Simulation summary

## Mg2ZnO3 (P-3m1), (10-10) face, d_slab = 5.1 Å
PBEsol results
conduction band minimum below the vacuum level: 3.9 eV

## Zn2NCl (Pna21), (010) face, d_slab = 10.9 Å
PBEsol results
conduction band minimum below the vacuum level: 4.2 eV

## CdCl2-type cobalt dichloride (R-3m), 2D sheet, 1L
HSE03 results
conduction band minimum below the vacuum level: 4.2 eV

## Te2GeO6 (P21/c), (010) face, d_slab = 13.8 Å
HSE06@PBE results
conduction band minimum below the vacuum level: 3.8 eV

## silver aluminium telluride (AgAlTe2) (R-3m), (11-20) face, d_slab = 4.1 Å
PBE results
conduction band minimum below the vacuum level: 3.4 eV

## Al5P2As3 (I-4m2), (100) face, d_slab = 5.9 Å
HSE06 results
conduction band minimum below the vacuum level: 4.9 eV

## GaAlPSb (R3m), (11-20) face, d_slab = 4.1 Å
HSE06@PBE results
conduction band minimum below the vacuum level: 3.4 eV

## GeSiO4 (P-421m), (100) face, d_slab = 6.5 Å
PBEsol results
conduction band minimum below the vacuum level: 5.5 eV

## Pb2TeS (R-3m), (11-20) face, d_slab = 8.9 Å
r²SCAN results
conduction band minimum below the vacuum level: 3.5 eV

## La2WO6 (R-3), (11-20) surface, 6.4 Å film
PBE results
conduction band minimum below the vacuum level: 2.5 eV

## BiSb3S3Te3, 2D sheet
PBEsol results
remark: doubtful
conduction band minimum below the vacuum level: 4.7 eV

## BiSbS3 (R3m), sheet, 3 layers
PBE+D3(BJ) results
remark: doubtful
conduction band minimum below the vacuum level: 5.2 eV

## hafnium titanate (HfTiO4) (P21212), (010) face, d_slab = 10.1 Å
PBE+U results
conduction band minimum below the vacuum level: 3.4 eV

## rock-salt caesium chloride, (001) face, d_slab = 13.8 Å
r2SCAN+D3(BJ) results
conduction band minimum below the vacuum level: 0.7 eV

## orthorhombic sodium fluoborate, (001) face, d_slab = 13.7 Å
PBE results
conduction band minimum below the vacuum level: 1.3 eV

## WMoSTe3 (Pmc21), 2D sheet, 1L
MS2 results
remark: doubtful
conduction band minimum below the vacuum level: 3.6 eV

## CuPt-ordered InAlP2 (R3m), (11-20) face, d_slab = 6.0 Å
HSE06@PBE results
conduction band minimum below the vacuum level: 4.7 eV

## Sb2SSeTe (P21/m), (010) face, d_slab = 8.1 Å
PBE results
conduction band minimum below the vacuum level: 3.7 eV

## alpha-germanium monoselenide (Pnma), 2D sheet, 4L
LDA results
conduction band minimum below the vacuum level: 4.0 eV
experiment: GeSe (Pnma): electron affinity 4.27 eV (ionisation energy less the band gap)

## HfZrTi2O8 (I-4m2), (100) face, d_slab = 6.8 Å
PBE results
conduction band minimum below the vacuum level: 4.0 eV

## 1T-hafnium disulphide (P-3m1), 2D sheet, 3L
MS2 results
conduction band minimum below the vacuum level: 5.3 eV

## t-zirconium oxide, (100) face, d_slab = 3.6 Å
HSEsol results
conduction band minimum below the vacuum level: 2.1 eV
experiment: ZrO2 (phase not stated): electron affinity 2.07 eV

## YSc2In2N5 (Imm2), (010) face, d_slab = 4.6 Å
PBEsol0 results
conduction band minimum below the vacuum level: 2.2 eV

## BaSrCl4 (P4/mmm), (101) face, d_slab = 4.1 Å
PBE results
conduction band minimum below the vacuum level: 2.0 eV

## Sn4SSe2Te (Pm), 2D sheet, 1L
LDA results
remark: doubtful
conduction band minimum below the vacuum level: 3.8 eV

## Si3C2Ge (Imm2), (100) face, d_slab = 9.4 Å
PBE results
conduction band minimum below the vacuum level: 4.7 eV

## Sr4MgZnN4 (Cmmm), (100) surface, 5.4 Å film
r²SCAN results
conduction band minimum below the vacuum level: 2.5 eV

## Sb4S3Te3 (C2/m), (010) face, d_slab = 4.1 Å
LDA results
conduction band minimum below the vacuum level: 3.8 eV

## WSeTe, neutral Te-on-Se antisite in a sheet, 36-atom cell
HSE06 results
remark: doubtful
conduction band minimum below the vacuum level: 3.7 eV

## In3Ga2P3As2 (R3m), (11-20) face, d_slab = 6.1 Å
PBE+D3 results
conduction band minimum below the vacuum level: 4.7 eV

## In2SeS (P-3m1), 2D sheet, 3L
LDA results
remark: doubtful
conduction band minimum below the vacuum level: 4.9 eV

## orthorhombic PdS2 (Pbca), sheet, 2 layers
rev-vdW-DF2 results
conduction band minimum below the vacuum level: 4.7 eV